α-CoSO$_{4}$ / r2SCAN / energy of formation -1.41 eV per atom [expt.: formation enthalpy -888 kJ/mol, or -1.534 eV/atom (powder, 298.15 K, calorimetry)]
rhombohedral GaHf$_{4}$C$_{2}$ (R-3m) / r2SCAN / bulk modulus 149 GPa